Within DFT-r2SCAN, Mg6 O8 Rh1 (Fm-3m, no. 225) (remark: the magnetic order is undecided) is found to have a net magnetic moment of 0.0 μB per atom.

F6 Mo1 Zn1 (R-3, no. 148) was studied in r²SCAN+U (remark: the magnetic order is undecided), where its largest atomic moment equals 1.13 μB, its magnetisation equals 0.22 T and its lead of parallel spins over the best other order equals 0.0 meV per magnetic atom.

Within r²SCAN+U, Co1 Cu1 F6 Mn1 (P1, no. 1) is found to have a volume of 12 Å³ per atom.

F7 In2 K1 (Cmmm, no. 65) was studied in DFT-r2SCAN, where its density equals 4.91 g/cm³, its energy above competing phases equals 29 meV/atom and its cohesive energy equals 4.05 eV/atom. Measurements on F7 In2 K1 (P21/m) find a density of 4.58 g/cm³ (single crystal, measured density).

Cu2 O4 W1 (I4_1/amd, no. 141) was studied in DFT-PBE, where its formation energy equals -1.3 eV per atom.

Within DFT-PBE, MnB (Pnma) is found to have a formation energy of -0.5 eV per atom. Experiment gives MnB (orthorhombic, Pnma) a formation enthalpy of -75.3 kJ/mol (298.15 K).

CaMn2As2 (P-3m1) was studied in DFT-PBE, where its net magnetic moment equals 0.0 μB per atom.

Within r²SCAN+U+rVV10, cubic TlMnCl3 is found to have a largest atomic moment of 4.42 μB, a magnetisation of 0.00 T and a lead of parallel spins over the best other order of -49 meV per magnetic atom. When TlMnCl3 (phase not stated) is measured, the ordered moment is 4.7 μB (for Mn, 4.2 K, neutron diffraction).

Na2NiS2 (Ibam) (double counting: following, kelvin: 600) was studied in PBEsol+DMFT at 600 K, where its magnetic ions' share of the states at the poorer edge of that gap equals 0.0 %.

Within r²SCAN+rVV10, Ga(OH)3·H2O (Pc, no. 7) (NSP calculation) is found to have a formation energy of -1.3 eV per atom.

F19 Mn4 Rb8 (Pm-3m, no. 221) was studied in DFT-HSE06, where its formation energy equals -2.9 eV per atom.

MnCoGe (F-43m) was studied in DFT-r2SCAN, where its net magnetic moment equals 0.0 μB per atom. As measured, MnCoGe (Pnma) has a saturation moment per atom of 1.387 μB (polycrystal, 5 K, SQUID magnetometry).

Within HSEsol, Ba1 Na1 P1 (P6_3/mmc, no. 194) is found to have a formation energy of -0.8 eV per atom.

Cs3Mn4F17 (P4mm) was studied in the learned potential PET-OMATPES, at its own relaxed structure and not DFT's, where its volume in a learned potential, at its own relaxed structure equals 20.56 Å³ per atom, its formation energy in a learned potential, at its own relaxed structures equals -2.822 eV per atom and its energy above rivals in a learned potential, at its own relaxed structures equals 111 meV per atom.

NaEuAsS4 (Ama2) was studied in DFT-PBE, where its density equals 3.67 g/cm³, its energy above competing phases equals 39 meV/atom and its cohesive energy equals 3.57 eV/atom.

Within r²SCAN+U, Co1 Fe3 Li2 O6 (C2/m, no. 12) is found to have a computed least direct gap of 1.04 eV.